Crystal, Space group, System, experiment, Theory, Result
K₃LuCl₆, P3̄1c, -, -, GGA-PBE, ΔH_f -2.2 eV per atom
BaOs₂O₆, Cmmm, -, -, r²SCAN, "maximum local moment m_max 0.89 μB; saturation magnetization 0.00 T; lowest energy among non-FM spin configurations, referenced to FM -153 meV per magnetic atom"
Th3BC, C2/m, -, -, r²SCAN, crystallographic density D_x 10.71 g/cm3; signed distance to the hull of all other phases (positive above) 23 meV atom⁻¹; cohesive energy 6.65 eV per atom; DOS at E_F 0.82 per eV per atom
RbBiCo₂O₆, Cmcm, spin polarisation off, -, r²SCAN+rVV10, ΔH_f -1.3 eV per atom
AgCuO₂, Pmmm, -, -, GGA-PBE, magnetic moment 0.0 Bohr magnetons per atom
hexagonal Sb2Te, P-3m1, -, -, HSE, calculated VBM–CBM gap 0.0 eV
Li2FeCl4, Imma, -, -, r²SCAN, crystallographic density D_x 2.53 g/cm3; signed distance to the hull of all other phases (positive above) -6 meV atom⁻¹; cohesive energy 3.52 eV per atom
Na₂CN₂, C2/m, -, -, HSE, calculated VBM–CBM gap 4.5 eV
KGaTeO₅, P1̄, -, -, "PBEsol, at 300 K with vibrations", vibrationally corrected PBEsol equilibrium volume at 300 K 15.29 Å³ per atom
Lu₂S₃, Pnma, -, -, GGA-PBE, ΔH_f -2.0 eV per atom
Pb₂SnF₆, Cm, -, -, HSE, calculated minimum direct energy gap 4.28 eV
Cu(OH)F, Pc, -, -, GGA-PBEsol, bandwidth W of the frontier d states 1.53 eV; t_max (frontier d bands) 0.164 eV; spread of the on-site energies of the frontier d orbitals 0.00 eV
MgCr₂O₇, P4₂/m, -, -, GGA-PBE, ΔH_f -1.9 eV per atom
Na₃RhTe₆, R3̄c, -, -, HSE, calculated VBM–CBM gap 0.8 eV
InHfTaO₆, P1̄, -, -, GGA-PBE, calculated VBM–CBM gap 3.3 eV
K₃LaF₆, P3̄m1, -, -, r²SCAN, calculated VBM–CBM gap 5.8 eV
ilmenite-type NiMnO₃, -, -, "NiMnO3 (rhombohedral, R-3): band gap 2.2 eV (nanostructure, UV-visible absorption)", HSE, E_g (HSE06) 3.28 eV
LiVTe₂, C2/m, -, -, r²SCAN, crystallographic density D_x 5.54 g/cm3; signed distance to the hull of all other phases (positive above) 23 meV atom⁻¹; cohesive energy 3.48 eV per atom; DOS at E_F 0.31 per eV per atom
Cu₂TiF₇, P2₁, -, -, r²SCAN+U, magnetic moment 0.1 Bohr magnetons per atom
Heusler Ru₂TiSn, -, "temperature: 300, doping: 20", -, r²SCAN, calculated E_g with SOC (negative values indicate band overlap) 0.14 eV
Mg₂OsH₆, Fm3̄m, -, -, GGA-PBE, magnetic moment 0.0 Bohr magnetons per atom
Ba₄AlSbO₈, Cmmm, -, -, r²SCAN, ΔH_f -2.8 eV per atom
Li₅Ni₂NbO₈, Pc, -, -, r²SCAN, crystallographic density D_x 4.42 g/cm3; signed distance to the hull of all other phases (positive above) 12 meV atom⁻¹; cohesive energy 4.98 eV per atom
CrO, P42/mmc, -, -, r²SCAN, crystallographic density D_x 4.90 g/cm3; cohesive energy 5.11 eV per atom